r²SCAN predicts that Al3O3N in R-3m, no. 166 has a total magnetic moment per atom of 0.0 μ_B/atom.

r²SCAN gives AgAsO3 in R-3, no. 148 a ρ_calc of 6.43 g/cm^3, a signed distance to the hull of all other phases (positive above) of -19 meV atom⁻¹ and a cohesive energy of the solid of 3.84 eV per atom.

r²SCAN gives the (111) surface of Zn2Ti3O8 in Cmce a γ_surf of 1.1 J m-2.

r²SCAN gives the (011) surface of La10ThCoNiSb11 in P1 a γ_surf of 0.9 J m-2.

HSE06 gives P3O7 in Pnma, no. 62 a theoretical band gap of 6.5 eV.

r²SCAN gives Sr2Y2CP2 in Cmce, no. 64 an E_f of -1.1 eV per atom.

r²SCAN gives Li4Ba2Fe2Al2As5P in Pmm2, no. 25 a volume per atom of 20 A^3/atom.

r2SCAN+rVV10 gives the (2 1 3) facet of CsCu2F6 in I41/amd, no. 141 a γ_surf of 0.7 J m-2.

r²SCAN predicts that BaGeO2 in P1, no. 1 has a theoretical minimum direct energy gap of 0.32 eV.

r²SCAN gives KCo2Te2 in Cmmm, no. 65 a largest atom-resolved magnetic moment of 2.03 Bohr magnetons, a magnetization of 0.00 T and a magnetic energy difference ΔE = E_other − E_FM (lowest-energy other order) of -41 meV per magnetic atom.

the learned potential PET-OMATPES, at its own relaxed structure and not DFT's gives Cr2Si in I4/mcm, no. 140 a volume V after geometry optimisation with a machine-learned force field of 12.30 A^3/atom, a ML-potential energy of formation for structures optimised with the same potential of -0.246 eV per atom and a MLIP energy above competing phases (MLIP-relaxed structures) of 87 meV atom⁻¹.

r2SCAN+U predicts that Cu2O(SO4) in I41/amd, no. 141 has a total magnetic moment per atom of 0.0 μ_B/atom. When CuS0.5O2.5 (alloy, C2/m) is measured, the saturation moment per atom is 0.0575 μB (along b, 1.5 K, neutron diffraction).

r2SCAN+rVV10 predicts that spinel MgSc2Te4 has a volume per atom of 31 A^3/atom.

r2SCAN+rVV10 predicts that Nb3SbS6 in P-6m2, no. 187 has a ρ_calc of 4.74 g/cm^3, a signed distance to the hull of all other phases (positive above) of 4 meV atom⁻¹, a cohesive energy of the solid of 5.28 eV per atom and a DOS at the Fermi level of 0.32 per eV per atom.

r2SCAN+U predicts that KSrLaTi2ReO9 in P3c1, no. 158 has an E_f of -3.0 eV per atom.

r2SCAN+rVV10 predicts that Ni3In2Bi5 in C2/m, no. 12 has a total magnetic moment per atom of 0.0 μ_B/atom.

r2SCAN+U gives Mo10O27 in P2/m, no. 10 a largest atom-resolved magnetic moment of 1.12 Bohr magnetons, a magnetization of 0.01 T, a Fermi-level spin polarization magnitude of 2 % and a magnetic energy difference ΔE = E_other − E_FM (lowest-energy other order) of -119.5 meV per magnetic atom.

r²SCAN predicts that MgCuZn3 in R-3m, no. 166 has a total magnetic moment per atom of 0.0 μ_B/atom.

r²SCAN gives the (001) surface of BaMgGe in P4/nmm a γ_surf of 0.3 J m-2.

diffusion Monte Carlo on cohesion (with LDA's fixed nodes, against r2SCAN+rVV10) predicts that LiBeSbO4 in Pnma has a ΔE_coh (DMC − DFT) of -0.11 eV per atom.

r²SCAN gives Ti2RuSi in Cmc21, no. 36 an E_f of -0.7 eV per atom.

r²SCAN predicts that Re2C in P63mc, no. 186 has a total magnetic moment per atom of 0.0 μ_B/atom.

PBEsol predicts that MoMnC in Fdd2, no. 43 has a largest atom-resolved magnetic moment of 1.60 Bohr magnetons, a magnetization of 0.00 T, a Fermi-level spin polarization magnitude of 0.00 % and a magnetic energy difference ΔE = E_other − E_FM (lowest-energy other order) of -20 meV per magnetic atom.

r2SCAN+rVV10 gives the (001) surface of MgSb2S4 in Pnma a γ_surf of 0.4 J m-2.